Simulation summary

crystal & space group & experiment & functional & result \\
\hline
Co$_{4}$RuWSi$_{4}$ (cobalt ruthenium tungsten silicide) & Cmmm & - & DFT-r2SCAN & density 8.653 g/cm³; mean distance to the nearest neighbour 2.298 Å; lattice constant a 4.963 Å; lattice constant b 9.859 Å; lattice constant c 4.965 Å; mean distance from W to its 16 nearest neighbours 2.880 Å \\
Ba2MgCl6 & P-62m & - & DFT-r2SCAN & density 3.692 g/cm³; mean distance to the nearest neighbour 2.967 Å; lattice constant a 8.129 Å; lattice constant c 4.021 Å; mean distance from the Mg site to its 9 nearest neighbours 2.958 Å \\
MoW$_{2}$AlN$_{4}$ (molybdenum tungsten aluminum nitride) & P3m1 & - & DFT-r2SCAN & density 9.949 g/cm³; mean distance to the nearest neighbour 1.922 Å; lattice constant a 2.966 Å; lattice constant c 11.98 Å; mean distance from the Mo site to its 4 nearest neighbours 2.021 Å \\
ordered Mg$_{1.5}$Zn$_{0.5}$CuSi & P3m1 & - & DFT-r2SCAN & density 4.125 g/cm³; mean distance to the nearest neighbour 2.536 Å; lattice constant a 4.094 Å; lattice constant c 8.916 Å; mean distance from the Cu site to its 3 nearest neighbours 2.386 Å \\
Ba-Cd compound BaCd$_{5}$ & P6/mmm & - & DFT-r2SCAN & density 7.343 g/cm³; mean distance to the nearest neighbour 3.082 Å; lattice constant a 6.175 Å; lattice constant c 4.789 Å; mean distance from the Cd site to its first shell of neighbours 3.019 Å \\
CaZn$_{5}$O$_{6}$ (calcium zinc oxide) & C222 & - & DFT-r2SCAN & density 5.099 g/cm³; mean distance to the nearest neighbour 1.996 Å; lattice constant a 4.675 Å; lattice constant b 13.82 Å; lattice constant c 4.665 Å; mean distance from the Ca site to its 4 nearest neighbours 2.197 Å \\
Ta$_{2}$NbTiS$_{8}$ (tantalum niobium titanium sulfide) & Pmm2 & - & r²SCAN+D3(BJ) & density 5.360 g/cm³; mean distance to the nearest neighbour 2.456 Å; lattice constant a 3.319 Å; lattice constant b 12.26 Å; lattice constant c 5.780 Å; mean distance from the Ti site to its 6 nearest neighbours 2.451 Å \\
Ca$_{4}$Ga$_{2}$Ir$_{3}$RuSi$_{2}$ & Fmm2 & - & DFT-r2SCAN & density 6.980 g/cm³; mean distance to the nearest neighbour 2.624 Å; lattice constant a 8.475 Å; lattice constant b 8.478 Å; lattice constant c 13.69 Å; mean distance from Ir to its 4 nearest neighbours 2.470 Å \\
ordered Cd$_{0.25}$Mg$_{0.75}$S$_{0.75}$Se$_{0.25}$ & R3m & - & DFT-r2SCAN & density 3.089 g/cm³; mean distance to the nearest neighbour 2.478 Å; lattice constant a 4.092 Å; lattice constant c 40.09 Å; mean distance from the Mg site to its 4 nearest neighbours 2.497 Å \\
CoPdPt$_{2}$N (cobalt palladium platinum nitride) & P4/mmm & - & DFT-r2SCAN & density 14.36 g/cm³; mean distance to the nearest neighbour 2.148 Å; lattice constant a 4.201 Å; lattice constant c 3.731 Å; mean distance from the Pt site to its 2 nearest neighbours 2.101 Å \\
rhombohedral barium titanate & - & a = 5.654, c = 6.954 Å (diffraction); BaTiO3 (tetragonal, P4mm): density 6000 kg/m³, or 6 g/cm³ & DFT-r2SCAN & density 5.961 g/cm³; mean distance to the nearest neighbour 2.068 Å; lattice constant a 5.677 Å; lattice constant c 6.982 Å; mean distance from the Ba site to its 6 nearest neighbours 2.811 Å \\
Hf$_{5}$Te (hafnium telluride) & C2/m & - & DFT-r2SCAN & density 12.74 g/cm³; mean distance to the nearest neighbour 3.036 Å; lattice constant a 10.64 Å; lattice constant b 3.979 Å; lattice constant c 6.614 Å; β of the conventional cell 108.2 ° \\
SrPt2Hg3 & P6/mmm & - & DFT-PBEsol & density 13.58 g/cm³; mean distance to the nearest neighbour 2.876 Å; lattice constant a 5.915 Å; lattice constant c 4.357 Å; mean distance from the Hg site to its 8 nearest neighbours 2.863 Å \\
ordered Ti$_{0.5}$Zr$_{0.5}$C & R$\bar{3}$m & - & DFT-r2SCAN & density 5.828 g/cm³; mean distance to the nearest neighbour 2.242 Å; lattice constant a 3.209 Å; lattice constant c 15.63 Å; mean distance from the Zr site to its 6 nearest neighbours 2.313 Å \\
H$_{2}$HfSe & R3m & - & DFT-PBEsol & density 9.202 g/cm³; mean distance to the nearest neighbour 2.161 Å; lattice constant a 3.452 Å; lattice constant c 13.61 Å; mean distance from the Se site to its 14 nearest neighbours 2.850 Å \\
CdPb3S2Se2 & Pmm2 & - & DFT-r2SCAN & density 7.505 g/cm³; mean distance to the nearest neighbour 2.914 Å; lattice constant a 4.198 Å; lattice constant b 5.980 Å; lattice constant c 8.428 Å; mean distance from the Cd site to its 6 nearest neighbours 2.901 Å \\